Calculated properties

| crystal | space group | case | method | remark | result | experimental value |
|---|---|---|---|---|---|---|
| LaLuSi2O7 | #5 | on the lattice of YLuSi2O7 | r2SCAN | - | lowest zone-centre optic mode frequency (negative when imaginary) 46.65 1/cm; direction-averaged optical dielectric constant 3.211; mean long-wavelength refractive index 1.792 | - |
| SnGe5 | #44 | +3% biaxial strain in the (010) plane | HSE06 | doubtful | calculated band gap 0.22 eV | - |
| Mg2Zn3Te5 | #119 | - | WC | - | average volume per atom 30.1 A^3/atom | - |
| MgLaAg2Al | #119 | - | PET-OMat-S (machine-learned potential) | - | average volume per atom 22.9 A^3/atom | - |
| Lu2PdAg | #123 | - | WC+SOC | - | density of states N(E) averaged over approximately E_F ± 0.2 eV 0.637 states/eV per atom | - |
| RbHgBiCl6 | #149 | - | r2SCAN | doubtful | hole eff. mass (directional harmonic avg.) 8.731 mₑ | - |
| Cd2HgZnS4 | R3m | - | PBEsol | - | average volume per atom 23.4 A^3/atom | - |
| Ca3Ta2O8 | #12 | on the lattice of Ca3V2O8 | PBEsol | without LO-TO splitting | maximum zone-center phonon frequency (no LO-TO splitting) 963 1/cm | - |
| Hf2GaC | #166 | - | HSE06 | - | calculated band gap 0.00 eV | - |
| InGaAl2N4 | #25 | - | RPA@r2SCAN | - | ΔE_f -0.92 eV per atom | - |
| RhAsSe | P213 | at 5 GPa | r2SCAN+D3(BJ) | - | lowest zone-centre optic mode frequency (negative when imaginary) 133.0 1/cm; direction-averaged optical dielectric constant 17.88; mean long-wavelength refractive index 4.229; extraordinary minus ordinary refractive index 0.000 | - |
| MgGeAsP | #24 | - | PBEsol | - | hole eff. mass (directional harmonic avg.) 0.210 mₑ; arithmetic mean of the Voigt and Reuss shear moduli 27.53 GPa; aggregate Young's modulus Y (VRH) 72.02 GPa; highest Γ-point phonon frequency of the simulation cell 362.6 1/cm; MgGeP2–MgGeAs2 mixing energy (I-42d endmembers as reference) 4.256 meV atom⁻¹; VRH Poisson's ratio 0.308 | - |
| La2PdPtIn2Ga4 | #21 | - | MACE-MPA-0 (machine-learned potential) | - | speed of sound (shear waves, polycrystal) 2.081 km/s; θ_D from the mean sound velocity 250.0 K | - |
| c-BN | - | -1.5% uniaxial strain along [111] | r2SCAN | - | average volume per atom 5.8 A^3/atom | unstrained BN (F-43m): volume 5.91 Å³/atom (diffraction) |
| ZrNb2Si6 | C222 | - | PET-MAD-S 1.6 (machine-learned potential) | - | arithmetic mean of the Voigt and Reuss shear moduli 122.8 GPa; aggregate Young's modulus Y (VRH) 288.6 GPa; VRH Poisson's ratio 0.175; longitudinal sound speed in the polycrystalline material 7.570 km/s; speed of sound (shear waves, polycrystal) 4.752 km/s; θ_D from the mean sound velocity 630.0 K | - |
| Sc4C2SbTe | P-6m2 | - | PBEsol | - | ΔE_f -0.87 eV per atom | - |
| WRh3 | #194 | - | PET-OMAD-S (machine-learned potential) | - | ΔE_f -0.31 eV per atom | - |
| Co3In2Ge | Cmmm | - | PBEsol | - | K_0 153 GPa | - |
| Si2CGe | Fmm2 | - | HSE06 | - | lowest zone-centre optic mode frequency (negative when imaginary) 161.9 1/cm | - |
| cubic BaFeO3 | Pm-3m | +2.4% biaxial strain in the (111) plane | r2SCAN | without LO-TO splitting | maximum zone-center phonon frequency (no LO-TO splitting) 434 1/cm | - |
| Be4Zn4S5Se3 | R3m | - | PET-OMAD-S (machine-learned potential) | - | lowest zone-centre optic mode frequency (negative when imaginary) 35.28 1/cm; isotropic average of the lattice thermal conductivity tensor at 300 K 19.13 W/mK; lattice thermal conductivity perpendicular to the c axis at 300 K 22.73 W/mK; lattice contribution to the c-axis thermal conductivity at 300 K 11.95 W/mK; average lattice thermal conductivity of the isotopically pure crystal at 300 K 20.75 W/mK | - |
| ZrV3N4 | #139 | - | PET-MAD-S 1.6 (machine-learned potential) | without LO-TO splitting | maximum zone-center phonon frequency (no LO-TO splitting) 634 1/cm | - |
| Hf2TiTe3H6 | #8 | - | r2SCAN | without LO-TO splitting | maximum zone-center phonon frequency (no LO-TO splitting) 1315 1/cm | - |
| HfTi2AlC4 | #47 | - | LDA | doubtful: it includes the strain energy of another functional's geometry | ΔE_f -0.46 eV per atom | - |